Calculated properties

According to optB86b-vdW+SOC, Mg<sub>2</sub>Ni<sub>3</sub>Pt<sub>3</sub> (Pmmm) has a magnetic moment per atom of 0.2 μB/atom.
Experimentally, unstrained SnAg2Se3 (phase not stated) has a band gap of 0.81 eV (293 K, photoelectric measurements). At the HSE06 level, SnAg<sub>2</sub>Se<sub>3</sub> (Cmc2<sub>1</sub>) (-1.5% isotropic strain within the (001) plane) shows a computed E<sub>g</sub> of 0.7 eV.
According to r2SCAN+D3(BJ), C<sub>18</sub>H<sub>4</sub>Cl<sub>4</sub>As<sub>4</sub>S<sub>4</sub> (P-1) (P = 2 GPa) has a relative volume change of -10.76 %.
At the LAK level, Sr2Cu2SiGe3 (Amm2) shows a DOS within ~0.2 eV of E<sub>F</sub> of 0.313 states/eV per atom.
According to vdW-DF-C09, Al<sub>3</sub>Cu<sub>3</sub>Ni<sub>3</sub>NbTi<sub>2</sub> (Imm2) (P = 20 GPa) has a DOS within ~0.4 eV of E<sub>F</sub> of 0.339 states/eV per atom.
At the PBEsol level, Cu<sub>3</sub>Cr (I4/mmm) shows an incompressibility of 151 GPa.
According to r²SCAN, Ga<sub>4</sub>Al<sub>4</sub>Cr<sub>3</sub> (Cm) has a mean atomic volume of 14 Å³ per atom.
At the SevenNet-l3i5 (machine-learned potential) level, Y2AgGe6 (Amm2) shows a mean atomic volume of 21 Å³ per atom.
At the HSE06 level, cadmium aluminate (CdAl<sub>2</sub>O<sub>4</sub>) (Imma) shows an incompressibility of 198 GPa.
According to HSE06, HgKRbTe (F-43m) has an incompressibility of 14 GPa.
At the PBEsol level, Fe<sub>2</sub>Ge<sub>4</sub>SeTe<sub>5</sub> (C2/m) shows a magnetic moment per atom of 0.5 μB/atom.
At the PET-OMat-S (machine-learned potential) level, GaAlAu<sub>4</sub>Y<sub>6</sub> (Cmmm) shows a total-energy difference E − E(ordered I4/mmm) of -1.850 meV/atom.
At the PBEsol level, Rh<sub>8</sub>Fe<sub>2</sub>ZrHfMg<sub>4</sub> (I4/mmm) shows a max. atomic spin moment m<sub>s</sub> of 3.150 μB.
In experiments on Pt3Nb (Pmmn), a = 4.564, b = 5.534 Å (cell quoted from ICSD 645212, on the paper's own axes). According to r²SCAN, alpha-Pt<sub>3</sub>Nb (+1% isotropic strain within the (001) plane) has a lattice parameter along the a axis of 4.636 Å, a cell parameter along the b axis of 5.628 Å, a c lattice constant of 4.856 Å, a crystallographic density D<sub>x</sub> of 17.77 g/cm3, an average distance from each atom to its closest neighbor of 2.777 Å and a shortest center-to-vertex distance in the Pt coordination polyhedron of 2.776 Å.
At the HSE06 level, AgEuTeF (P4/nmm) shows a m<sub>e</sub>* of 0.23 m0.
Measurements on unstrained Fe (Im-3m) find a volume of 11.64 Å³/atom (10 K, diffraction). According to HSEsol, hcp iron (under uniaxial strain of +3% in the [1-100] direction) has a mean atomic volume of 10 Å³ per atom.